r²SCAN predicts that Mo_As in Mg2BaAs2O8 (R-3) (sublattice concentration 1/8) (remark: doubtful: differences from other cells or methods may come from unequal k-meshes, smearings or other settings) has a largest atomic spin magnetic moment of 0.510 Bohr magnetons. r²SCAN predicts that the RuCs4O4(001) surface (I4/m) (5.9 Å thick film) (remark: not the ground state) has a largest atomic spin magnetic moment of 1.165 Bohr magnetons. LDA+U predicts that VGeO4 (I41md) has a largest atomic spin magnetic moment of 1.021 Bohr magnetons. r²SCAN predicts that CuWO4 (P21/c) (remark: not the ground state) has a largest atomic spin magnetic moment of 0.691 Bohr magnetons. When CuWO4 (triclinic cuproscheelite, P-1) is measured, the ordered moment is 0.67 μB (for Cu).